{"formula": "Sc₂Ge₂Se₅", "sg": "P-3m1, #164", "xc": "rVV10", "volume per atom [A^3/atom]": 24.4}
{"formula": "wurtzite BeO", "sg": "P6₃mc, #186", "case": "+1.6% uniaxial strain along [0001]", "xc": "Tersoff (force field)", "volume per atom [A^3/atom]": 7.5, "measured": "unstrained BeO (P63mc): volume = 6.90 Å³/atom (diffraction)"}
{"formula": "MnNbP2", "sg": "P-3m1", "xc": "DFT-PBE", "volume per atom [A^3/atom]": 14.4}
{"formula": "Ag2CuAl", "sg": "P2/m", "xc": "DFT-r2SCAN", "volume per atom [A^3/atom]": 15.2}
{"formula": "CdZn₅O₆", "sg": "Cm, #8", "case": "+1.2% biaxial strain in the (100) plane", "xc": "revPBE", "volume per atom [A^3/atom]": 13.4}
{"formula": "TiV₂NbO₈", "sg": "C2/m, #12", "xc": "PET-OMat-S (machine-learned potential)", "volume per atom [A^3/atom]": 11.1}
{"formula": "Ge2SiN4", "sg": "P21/m", "case": "-1.5% biaxial strain in the (001) plane", "xc": "DFT (LDA)", "volume per atom [A^3/atom]": 11.1}
{"formula": "SnMoO4F2", "sg": "Pmmm", "case": "at 2 GPa", "xc": "PET-MAD-S 1.6 (machine-learned potential)", "volume per atom [A^3/atom]": 14.9}
{"formula": "DyBi₂O₄Cl", "sg": "P4/mmm, #123", "xc": "DFT-PBE", "volume per atom [A^3/atom]": 17.3, "measured": "volume = 16.52 Å³/atom (diffraction)"}
{"formula": "Pb₃S₂Se", "sg": "Immm, #71", "case": "+1.5% uniaxial strain along [100]", "xc": "optB88-vdW", "volume per atom [A^3/atom]": 28.8}
{"formula": "Hf3NbN4", "sg": "C2/m", "case": "C2/m order with 46% unlike pairs", "xc": "PET-MAD-S 1.6 (machine-learned potential)", "volume per atom [A^3/atom]": 11.5}
{"formula": "La₂ReO₅", "sg": "P4/n, #85", "xc": "r2SCAN+D3(BJ)", "volume per atom [A^3/atom]": 14.5}
{"formula": "Ge₂InSbTe₅", "sg": "P3m1, #156", "case": "-3% uniaxial strain along [1-100]", "xc": "rev-vdW-DF2", "volume per atom [A^3/atom]": 30.8}
{"formula": "NiCu₃", "sg": "Cmmm, #65", "case": "-1.2% biaxial strain in the (100) plane", "xc": "PET-OMat-S (machine-learned potential)", "volume per atom [A^3/atom]": 11.3}
{"formula": "NaLiClI", "sg": "R3m, #160", "case": "at 1 GPa", "xc": "CHGNet 0.3.0 (machine-learned potential)", "volume per atom [A^3/atom]": 24.2}
{"formula": "Ti", "sg": "P6/mmm", "case": "at 12 GPa", "xc": "GFN1-xTB (tight binding)", "volume per atom [A^3/atom]": 17.0, "measured": "Ti (P63/mmc) at ambient pressure: volume = 17.66 Å³/atom (diffraction)"}
{"formula": "zinc blende SiGe", "sg": "F-43m, #216", "xc": "SevenNet-l3i5 (machine-learned potential)", "volume per atom [A^3/atom]": 21.9}
{"formula": "Hf₂ZrO₆", "sg": "Immm, #71", "case": "at 3 GPa", "xc": "DFT-r2SCAN", "volume per atom [A^3/atom]": 10.6}
{"formula": "CsCl-type IrAl", "xc": "SevenNet-0 (machine-learned potential)", "volume per atom [A^3/atom]": 13.8}
{"formula": "B1 HfC", "case": "-2% uniaxial strain along [001]", "xc": "DFT-PBEsol", "volume per atom [A^3/atom]": 12.1}
{"formula": "NbWSe₂Te₂", "sg": "P3m1, #156", "case": "-1% biaxial strain in the (0001) plane", "xc": "PBE+D3(BJ)", "volume per atom [A^3/atom]": 22.1}
{"formula": "CdHgZnSe₃", "sg": "P3m1, #156", "xc": "PET-OMat-S (machine-learned potential)", "volume per atom [A^3/atom]": 28.0}
{"formula": "In₄NP₃", "sg": "R3m, #160", "xc": "PET-MAD-S 1.6 (machine-learned potential)", "volume per atom [A^3/atom]": 23.0}
{"formula": "wurtzite ZnS", "xc": "DFT-PBEsol", "volume per atom [A^3/atom]": 19.3, "measured": "volume = 19.81 Å³/atom (diffraction)"}
{"formula": "GdCuSn", "sg": "P6₃mc, #186", "xc": "MACE-MPA-0 (machine-learned potential)", "volume per atom [A^3/atom]": 22.3}
{"formula": "HfZrTa2Si4", "sg": "Pmmm", "xc": "DFT-PBEsol", "volume per atom [A^3/atom]": 16.3}
{"formula": "rutile SnO₂", "sg": "P4₂/mnm, #136", "xc": "CHGNet 0.3.0+D3(BJ) (machine-learned potential)", "volume per atom [A^3/atom]": 12.4, "measured": "volume = 11.92 Å³/atom (diffraction)"}
{"formula": "Si3C", "sg": "R3m", "case": "-3% uniaxial strain along [0001]", "xc": "PBE+D3(BJ)", "volume per atom [A^3/atom]": 14.2}
{"formula": "anti-NiAs-type NbN", "case": "+2.4% uniaxial strain along [0001]", "xc": "DFT-r2SCAN", "volume per atom [A^3/atom]": 10.8, "measured": "unstrained NbN (P63/mmc): volume = 10.55 Å³/atom (diffraction)"}
{"formula": "cubic perovskite CaMoO3", "sg": "Pm-3m", "xc": "DFT-PBE", "volume per atom [A^3/atom]": 12.4, "measured": "CaMoO3 (Pnma): volume = 11.84 Å³/atom (diffraction)"}
{"formula": "LaSbO₄", "sg": "Cmc2₁, #36", "xc": "SevenNet-l3i5 (machine-learned potential)", "volume per atom [A^3/atom]": 14.0}
{"formula": "Bi4Se3", "sg": "R-3m", "xc": "DFT-PBE", "volume per atom [A^3/atom]": 32.0, "measured": "volume = 30.08 Å³/atom (diffraction)"}